Task: estimate the DFT (PBE) result for 2H-SiC.
Answer: theoretical band gap 2.30 eV
Measurements on it find a band gap of 3.33 eV (2H, indirect, exciton gap).

Task: estimate the TPSS result for WMo3S8 (space group Imm2).
Answer: hole mass (harmonic mean over directions) 0.685 m_e

Q: What does DFT (PBEsol) give for SrAl2ZrO6 (space group R32)?
A: The volume is 10.1 Å³/atom.

Task: estimate the optB88-vdW result for Hf2Ge (space group I4/mcm) ((001) in-plane biaxial strain of +2%).
Answer: volume 19.9 Å³/atom

Task: estimate the PET-OMat-S (machine-learned potential) result for Cd3NiS4 (space group Amm2).
Answer: bulk modulus 54 GPa

Q: What does PBE+D3 give for SiSe2 (space group Ibam) (-1.2% uniaxial strain along [001])?
A: The volume is 28.4 Å³/atom.
Experimentally, unstrained SiSe2 (Ibam) has a volume of 28.28 Å³/atom (diffraction).

Task: estimate the r2SCAN meta-GGA result for Ca3AsI3 (space group Pm-3m).
Answer: formation energy -1.78 eV/atom

Task: estimate the DFT-LDA result for ZnPbO2 (space group P4mm) (-2% uniaxial strain parallel to [100]).
Answer: energy relative to the unstrained cell 0.307 meV/atom and uniaxial stress, positive in tension -0.367 GPa